Calculated properties

According to GGA-PBE, PbTiBa2O6 (Fm-3m, No. 225) (remark: doubtful) has a mean electronic relative permittivity of 6.345.

According to BLYP, trirutile VTa2O6 (spins alternating (001) planes) (remark: doubtful: it includes the strain energy of another functional's geometry) has an energy relative to the ferromagnetic start of -3.06 meV per V atom.

At the GGA-PBE level, a sheet of Hf2PtS5Se (+2% uniaxial strain in its plane, at right angles to a shortest lattice vector) (remark: doubtful) shows an electron affinity of 4.85 eV.

According to DFT-LDA, PbSi3CGe3 (Pmm2, No. 25) has a theoretical band gap of 0.00 eV.

At the rev-vdW-DF2 level, GaPI (P-3m1, No. 164) shows a volume of 25.9 Å³ per atom.

According to optB86b-vdW, AlZn (Cmmm, No. 65) has a formation energy of 0.07 eV per atom.

At the GGA-PBEsol level, In3Ga2As2Sb3 (Cm) (-0.75% uniaxial strain along [100]) shows a lattice constant a of 14.42 Å, a lattice constant b of 4.370 Å, a lattice constant c of 10.70 Å, a density of 5.659 g/cm³, a mean distance to the nearest neighbour of 2.587 Å and a shortest distance from As to its first shell of neighbours of 2.472 Å.

According to PBE0@PBE, W4S7Se (P3m1, No. 156) (+1.8% shear strain between [1-100] and [0001]) has a theoretical band gap of 1.85 eV.

At the r²SCAN level, cadmium metastannate (R32, No. 155) (on the lattice of ZnSnO3) shows a hole mass (harmonic mean over directions) of 1.307 m_e.

According to GGA-PBE, Al4P3N (P-43m, No. 215) has a mean electron effective mass of 0.22 electron masses.

At the HSE06@PBE level, MgBaNa2P2O8 (P-3, No. 147) (-1.5% biaxial strain in the (0001) plane) shows a theoretical smallest direct gap of 7.180 eV.

At the r²SCAN level, elpasolite YNaRb2F6 shows a mean electron effective mass of 0.51 electron masses.

At the WC level, AlInZn2O5 (P63/mmc, No. 194) (+2% biaxial strain in the (0001) plane) shows a theoretical smallest direct gap of 1.693 eV.

According to PBE+D3, a two-dimensional (2D) nanosheet of Al2SeS (-0.75% biaxial strain in its plane) has an energy relative to the unstrained cell of 1.096 meV/atom and a mean in-plane stress, positive in tension of -0.767 N/m.

According to optB88-vdW, RbKAu2 (Fm-3m) (at 3 GPa) has a volume of 27.8 Å³ per atom.

At the GGA-PBEsol level, NaLiNb2O6 (R3) (+2.25% shear strain between [0001] and [11-20]) shows a hole mass (harmonic mean over directions) of 2.872 m_e, an energy relative to the unstrained cell of 0.820 meV/atom and a shear stress of 1.044 GPa.

At the r²SCAN level, SiGe (Pmna) (remark: without LO-TO splitting) shows a highest zone-center phonon frequency of 497 cm⁻¹. Measurements on Si0.5Ge0.5 (diamond-type random alloy, Fd-3m) find a highest zone-centre phonon of 490 cm⁻¹ (film, 300 K, Raman scattering).

At the r²SCAN level, zirconium nitride (Fm-3m, No. 225) (on the lattice of TiN) shows a density of states within about 0.2 eV of the Fermi level of 0.252 states/eV per atom and a mean Fermi velocity of 12.54 10⁵ m/s.

At the GGA-PBE level, strontium zirconate (Cmcm, No. 63) shows a volume of 14.3 Å³ per atom. Experiment gives SrZrO3 (Pnma) a volume of 13.79 Å³/atom (diffraction).

At the r²SCAN level, silicon (Pm-3m, No. 221) shows a density of states within about 0.2 eV of the Fermi level of 0.397 states/eV per atom.

At the GGA-PBE level, NbTaAsP (Pmm2, No. 25) (+1.5% biaxial strain in the (001) plane) shows a volume of 17.1 Å³ per atom.

According to DFT-LDA, WGeSi (Cmcm, No. 63) (+0.8% uniaxial strain along [100]) has a volume of 14.0 Å³ per atom.

According to GGA-PBE, GeSiCSn (P3m1, No. 156) (at 12 GPa) (remark: doubtful: the average over energy may be far from the value at the Fermi level itself, and can even change the other way) has a density of states within about 0.4 eV of the Fermi level of 0.195 states/eV per atom.

According to SevenNet-l3i5 (machine-learned potential), RbNaGeF6 (P3m1) (remark: without LO-TO splitting) has a highest zone-center phonon frequency of 574 cm⁻¹.

According to r²SCAN, Ta3NbC4 (C2/m) (-0.8% uniaxial strain along [010]) has a volume of 11.1 Å³ per atom.

At the GGA-PBE level, a two-dimensional (2D) nanosheet of TiZrSe4 shows a density of states at the Fermi level of 0.123 states/eV per atom.

At the GGA-PBE level, MoCr2Sn6 (C222) shows a density of states within about 0.2 eV of the Fermi level of 0.738 states/eV per atom, a spin polarisation near the Fermi level of 28.62 % and a largest spin moment on one atom of 2.937 μB.

At the rigid-ion Morse (force field) level, Zn2MgO3 (I-4m2, No. 119) (+0.5% biaxial strain in the (100) plane) shows an energy relative to the unstrained cell of 0.390 meV/atom and a mean in-plane stress, positive in tension of 1.063 GPa.

According to revPBE, HfGeSi2O8 (I-4m2, No. 119) (remark: doubtful: it includes the strain energy of another functional's geometry) has a formation energy of -2.27 eV per atom.

According to HSE06@PBE, SnSiO4 (P21, No. 4) (at 4.5 GPa) has a theoretical smallest direct gap of 4.121 eV.

According to optB88-vdW, Re3NbS5Se3 (P3m1) has a formation energy of -0.51 eV per atom.

At the r²SCAN level, zinc pyroarsenate (C2/m, No. 12) (+1% biaxial strain in the (010) plane) shows a volume of 12.0 Å³ per atom. When unstrained Zn2As2O7 (C2/c) is measured, the volume is 12.13 Å³/atom (240 K, diffraction).